DFT results

* W4Si3Ge5 [Imm2], at 5 GPa: GGA-PBEsol (remark: without LO-TO splitting) highest Γ-point phonon frequency 376 1/cm
* titanium nitride bromide [R-3m]: HSE06+D3(BJ) (remark: without LO-TO splitting) highest Γ-point phonon frequency 682 1/cm
* Ni4NbWAl6 [C2/m], on the lattice of Ti4NbWAl6: PET-OMat-S (machine-learned potential) (remark: without LO-TO splitting) highest Γ-point phonon frequency 332 1/cm
* TiIrRhIn [I-4m2], +0.5% biaxial strain in the (001) plane: r²SCAN (remark: without LO-TO splitting) highest Γ-point phonon frequency 237 1/cm
* RuB2 [Pmmn], +0.75% shear strain between [001] and [100]: HISS (remark: without LO-TO splitting) highest Γ-point phonon frequency 878 1/cm
* TiGa2Al3 [P-4m2]: r²SCAN (remark: without LO-TO splitting) highest Γ-point phonon frequency 336 1/cm
* L10 CoPt [P4/mmm], -2% uniaxial strain along [001]: r²SCAN (remark: without LO-TO splitting) highest Γ-point phonon frequency 215 1/cm
* Rb4HCl2Br [P2/m], +1% uniaxial strain along [100]: HSE (remark: without LO-TO splitting) highest Γ-point phonon frequency 435 1/cm
* scheelite-type YVO4 [I41/a], -1% uniaxial strain along [001]: r²SCAN (remark: without LO-TO splitting) highest Γ-point phonon frequency 849 1/cm; vs observed: unstrained YVO4 (I41/a): highest zone-centre phonon = 828 cm⁻¹ (Raman scattering)
* Ta2WMo [Fm-3m]: PET-MAD-S 1.6 (machine-learned potential) (remark: without LO-TO splitting) highest Γ-point phonon frequency 199 1/cm
* MgScCu2 [Fm-3m], +2% biaxial strain in the (111) plane, other dimensions held: r²SCAN (remark: without LO-TO splitting) highest Γ-point phonon frequency 271 1/cm
* SrMgBr2 [R-3m]: r²SCAN (remark: without LO-TO splitting) highest Γ-point phonon frequency 167 1/cm
* YAgCu [I4mm]: PET-OMAD-S (machine-learned potential) (remark: without LO-TO splitting) highest Γ-point phonon frequency 192 1/cm
* LiTiPtGa [F-43m]: GGA-PBEsol (remark: without LO-TO splitting) highest Γ-point phonon frequency 421 1/cm
* In2TeSe [Cm], +1% uniaxial strain along [010]: r2SCAN+D3(BJ) (remark: without LO-TO splitting) highest Γ-point phonon frequency 207 1/cm
* MoSi2-type Ti2Pd [I4/mmm], -2.25% uniaxial strain along [100], other dimensions held: LDA (remark: without LO-TO splitting) highest Γ-point phonon frequency 332 1/cm
* MgCd3S4 [P-43m], -1.6% biaxial strain in the (001) plane: r²SCAN (remark: without LO-TO splitting) highest Γ-point phonon frequency 341 1/cm
* Cd2SiS4 [I-42m], +1% uniaxial strain along [100]: r²SCAN (remark: without LO-TO splitting) highest Γ-point phonon frequency 529 1/cm
* MgY3N [Pm-3m], +3% biaxial strain in the (001) plane: GGA-PBEsol (remark: without LO-TO splitting) highest Γ-point phonon frequency 394 1/cm
* Sc3InN4 [Pmmm]: GGA-PBEsol (remark: without LO-TO splitting) highest Γ-point phonon frequency 595 1/cm
* Ag2CuTaTe4 [P-42m], at 6 GPa: r²SCAN (remark: without LO-TO splitting) highest Γ-point phonon frequency 223 1/cm
* Ta4NiAl [I422]: GGA-PBEsol (remark: without LO-TO splitting) highest Γ-point phonon frequency 419 1/cm
* strontium peroxide [Cmcm]: r²SCAN (remark: without LO-TO splitting) highest Γ-point phonon frequency 888 1/cm; vs observed: SrO2 (I4/mmm): highest zone-centre phonon = 865 cm⁻¹ (powder, Raman)
* CsSrInI6 [P312]: r²SCAN (remark: without LO-TO splitting) highest Γ-point phonon frequency 145 1/cm